Computed values

Task: estimate the r2SCAN meta-GGA result for Ba₂NiUO₆ (Fm3̄m, cubic).
Answer: atomic volume 14 A^3/atom

Task: estimate the r2SCAN+rVV10 result for Nb6InBi (Pm-3).
Answer: atomic volume 19 A^3/atom

Task: estimate the r2SCAN meta-GGA result for Ba₄Nb₄O₁₁ (P4/mmm, tetragonal).
Answer: atomic volume 14 A^3/atom

Task: estimate the r2SCAN meta-GGA result for ordered DySe₀.₅S₀.₅ (R3̄m, rhombohedral).
Answer: atomic volume 22 A^3/atom

Q: What does r2SCAN meta-GGA give for LaY₃Mn₄Si₄ (P4mm, tetragonal)?
A: The atomic volume is 20 A^3/atom.

Task: estimate the r2SCAN meta-GGA result for Ti₃TcZn₂ (P4/mmm, tetragonal).
Answer: atomic volume 15 A^3/atom

Task: estimate the r2SCAN meta-GGA result for La₅Pt₂O₁₂ (C2/m, monoclinic).
Answer: atomic volume 15 A^3/atom

Q: What does r2SCAN+rVV10 give for ordered InAs₀.₇₅P₀.₂₅ (P4̄3m, cubic)?
A: The atomic volume is 27 A^3/atom.

Q: What does r2SCAN meta-GGA give for Ti₂AlGe₃ (Amm2, orthorhombic)?
A: The atomic volume is 16 A^3/atom.

Q: What does r2SCAN+U give for NaGdTi₂O₆ (Pmn2₁, orthorhombic)?
A: The atomic volume is 11 A^3/atom.

Q: What does r2SCAN meta-GGA give for Ni₃₂GaB₂₃ (Pm, monoclinic) (spin-unpolarized)?
A: The atomic volume is 8 A^3/atom.

Q: What does r2SCAN+rVV10 give for Cd8Te7Se (F-43m)?
A: The atomic volume is 34 A^3/atom.

Q: What does DFT (PBEsol) give for Sr₂Cu₆P₅ (I4/mmm, tetragonal)?
A: The atomic volume is 15 A^3/atom.
When Sr2Cu6P5 (I4/mmm) is measured, the volume is 16.06 Å³/atom (293 K, diffraction).

Q: What does r2SCANh give for InSbSe (P3̄m1, trigonal)?
A: The atomic volume is 33 A^3/atom.

Task: estimate the r2SCAN meta-GGA result for Pr₂Rh₃Si (R3̄m, rhombohedral).
Answer: atomic volume 18 A^3/atom

Q: What does r2SCAN meta-GGA give for Hf₃Al (P6₃/mmc, hexagonal)?
A: The atomic volume is 20 A^3/atom.

Task: estimate the r2SCAN meta-GGA result for YNbGe (P4/nmm).
Answer: atomic volume 21 A^3/atom

Task: estimate the r2SCAN meta-GGA result for ThMn₂Si₂ (I4/mmm, tetragonal).
Answer: atomic volume 18 A^3/atom
Experiment gives it a volume of 16.97 Å³/atom (diffraction).

Q: What does r2SCANh give for Ag₂SnSe₂S (Cmc2₁, orthorhombic)?
A: The atomic volume is 27 A^3/atom.

Task: estimate the r2SCAN meta-GGA result for Pb2Cu(BO3)2 (P21/c).
Answer: atomic volume 13 A^3/atom

Q: What does r2SCAN meta-GGA give for TaVCo (Amm2, orthorhombic)?
A: The atomic volume is 14 A^3/atom.

Task: estimate the r2SCAN+rVV10 result for ZnInAsTe (R3m, rhombohedral).
Answer: atomic volume 28 A^3/atom

Q: What does r2SCAN+rVV10 give for ordered PbSe₀.₂₅S₀.₇₅ (R3̄m, rhombohedral)?
A: The atomic volume is 27 A^3/atom.

Task: estimate the r2SCAN meta-GGA result for Zr₂Ge (I4/mcm, tetragonal).
Answer: atomic volume 20 A^3/atom

Task: estimate the r2SCAN meta-GGA result for Sc₅Se₆ (C2/m, monoclinic).
Answer: atomic volume 22 A^3/atom

Q: What does r2SCAN+rVV10 give for Zn₂TeO₅ (C2/c, monoclinic)?
A: The atomic volume is 11 A^3/atom.

Q: What does r2SCAN meta-GGA give for trirutile-type nickel tantalate?
A: The atomic volume is 11 A^3/atom.
Measurements on it find a volume of 11.33 Å³/atom (diffraction).

Task: estimate the r2SCAN+rVV10 result for Na₂SnSe₃ (P2₁/c, monoclinic).
Answer: atomic volume 27 A^3/atom

Q: What does HSE06+D3 give for VMo₇F₄₈ (Immm, orthorhombic)?
A: The atomic volume is 18 A^3/atom.

Task: estimate the r2SCAN meta-GGA result for K3Nb(O2)4 (I-42m).
Answer: atomic volume 15 A^3/atom

Q: What does r2SCAN meta-GGA give for nickel arsenide sulfide (P2₁3, cubic)?
A: The atomic volume is 15 A^3/atom.
Experiment gives NiAsS (P213) a volume of 15.28 Å³/atom (diffraction).

Q: What does r2SCAN meta-GGA give for Sc₆TeSe₅ (C2/m, monoclinic)?
A: The atomic volume is 21 A^3/atom.